{"formula": "GaAl3CdZnO8", "sg": "No. 2", "xc": "hybrid DFT (HSE06)", "energy of formation [eV/atom]": -2.3}
{"formula": "YLaRbKTeS3", "sg": "No. 6", "xc": "hybrid DFT (HSE06)", "volume [Å³/atom]": 31}
{"formula": "Sn2BO3Br", "sg": "P321", "xc": "DFT (PBEsol)", "remark": "without LO-TO splitting", "top optical phonon [cm-1]": 1193}
{"formula": "cubic BAs", "xc": "DFT-LDA", "volume [Å³/atom]": 13, "experiment": "volume = 13.63 Å³/atom (diffraction)"}
{"formula": "Hg2Cd3S5", "sg": "R3m", "xc": "Stillinger-Weber (force field)", "lowest optical phonon at the zone centre (negative if imaginary) [cm⁻¹]": 39.01}
{"formula": "KCsH2Br4", "sg": "No. 97", "xc": "r2SCAN+SOC", "mean electron mass [m_e]": 0.38}
{"formula": "FrCs3I4", "sg": "Cmmm", "xc": "r2SCAN+D3(BJ)-ATM", "lowest optical phonon at the zone centre (negative if imaginary) [cm⁻¹]": 16.81, "mean electronic relative permittivity": 2.678, "long-wavelength refractive index (mean over directions)": 1.637}
{"formula": "PtCoRuV", "sg": "No. 47", "xc": "HISS", "volume [Å³/atom]": 13}
{"formula": "V2Mg2I3Br5", "sg": "No. 8", "xc": "r2SCAN+D3(BJ)", "remark": "not the ground state", "hole mass (harmonic mean over directions) [m_e]": 2.388, "highest zone-centre vibration of the computed cell [cm⁻¹]": 272.0, "largest spin moment on one atom [μB]": 2.700, "energy of mixing from MgVI4 and MgVBr4 in the P2/m structure [meV/atom]": 7.856}
{"formula": "AlGa3BP5", "sg": "No. 160", "xc": "AM05", "remark": "doubtful: it includes the strain energy of another functional's geometry", "energy of formation [eV/atom]": -0.3}
{"formula": "AgGaP2S6", "sg": "C2", "xc": "r2SCAN+D3(BJ)", "lattice constant a [Å]": 6.036, "lattice constant b [Å]": 10.46, "lattice constant c [Å]": 6.759, "density [g/cm³]": 3.511, "mean distance to the nearest neighbour [Å]": 2.148, "β of the conventional cell [°]": 106.8}
{"formula": "PbCdSe2", "sg": "No. 123", "xc": "hybrid DFT (HSE06)", "volume [Å³/atom]": 26}
{"formula": "HgCdMgSeTe2", "sg": "No. 1", "xc": "hybrid DFT (HSE06)", "highest zone-centre vibration of the computed cell [cm⁻¹]": 263.9, "energy of mixing from Cd2HgSeTe2 and Mg2HgSeTe2 in the Cm structure [meV/atom]": -5.879}
{"formula": "AgICl6", "sg": "No. 225", "xc": "DFT (r2SCAN)", "calculated smallest direct gap [eV]": 1.538}
{"formula": "SnGe2Si2", "sg": "No. 8", "xc": "DFT (PBEsol)", "lowest optical phonon at the zone centre (negative if imaginary) [cm⁻¹]": 48.47}
{"formula": "AlZn2AgSe3S", "sg": "No. 8", "xc": "PET-MAD-S 1.6 (machine-learned potential)", "energy of formation [eV/atom]": -0.8}
{"formula": "ScGeSbSe4", "sg": "No. 160", "xc": "DFT-LDA", "volume [Å³/atom]": 23}
{"formula": "α-Ca", "case": "[111] axis strained uniaxially by -1.5%", "xc": "DFT (r2SCAN)", "phonon-limited resistivity at 300 K [μΩ cm]": 6, "experiment": "unstrained Ca (Fm-3m): resistivity = 3.6 μΩ cm (298 K, conductivity)"}
{"formula": "TaScO4", "sg": "No. 14", "xc": "hybrid DFT (HSE06)", "mean electron mass [m_e]": 0.66}
{"formula": "Cd3MgTe3Se", "sg": "No. 160", "xc": "DFT (PBEsol)", "remark": "without LO-TO splitting", "top optical phonon [cm-1]": 266}
{"formula": "chalcopyrite CuAlSe2", "sg": "I-42d", "xc": "r2SCAN+D3(BJ)-ATM", "volume [Å³/atom]": 21, "experiment": "volume = 21.54 Å³/atom (diffraction)"}
{"formula": "SbAlO2S", "sg": "No. 99", "xc": "hybrid DFT (HSE06)", "remark": "doubtful", "lowest optical phonon at the zone centre (negative if imaginary) [cm⁻¹]": -71.64}
{"formula": "orthorhombic NiGe", "sg": "No. 62", "xc": "DFT (r2SCAN)", "longest distance from Ni to its first shell of neighbours [Å]": 2.838}
{"formula": "zinc-blende SiGe", "sg": "No. 216", "xc": "evGW0@PBEsol", "calculated band gap [eV]": 1.1, "experiment": "Si0.5Ge0.5 (alloy, amorphous): optical gap = 1.45 eV (film, hydrogenated a-Si,Ge:H, about 50 at.% Ge, glow discharge, Tauc plot)"}
{"formula": "C2HgN2", "sg": "No. 122", "case": "at 2 GPa", "xc": "rVV10", "volume [Å³/atom]": 18, "experiment": "C2HgN2 (I-42d) at ambient pressure: volume = 20.90 Å³/atom (diffraction)"}
{"formula": "InCu5", "sg": "No. 189", "xc": "HISS", "volume [Å³/atom]": 13}
{"formula": "HfSi5C6", "sg": "No. 146", "case": "biaxially strained by +1.5% in the (0001) plane", "xc": "GW (G0W0@PBE)", "calculated smallest direct gap [eV]": 2.880}
{"formula": "HfV2Ga4", "sg": "I4/mmm", "xc": "HSE03+SOC", "calculated band gap [eV]": 0.0, "experiment": "band gap = 0 eV (a metal, no gap)"}
{"formula": "BaAsSi", "sg": "P-6m2", "xc": "DFT (r2SCAN)", "volume [Å³/atom]": 28}
{"formula": "Ag3CuTi2", "sg": "No. 187", "xc": "LDA (VWN)", "density of states within about 0.2 eV of the Fermi level [states/eV per atom]": 0.775}
{"formula": "Sc3ZrCu2", "sg": "P4/mmm", "xc": "DFT (PBEsol)", "lowest optical phonon at the zone centre (negative if imaginary) [cm⁻¹]": 93.55}
{"formula": "HgMg2O3", "sg": "No. 187", "xc": "DFT (PBEsol)", "lowest optical phonon at the zone centre (negative if imaginary) [cm⁻¹]": -171.3}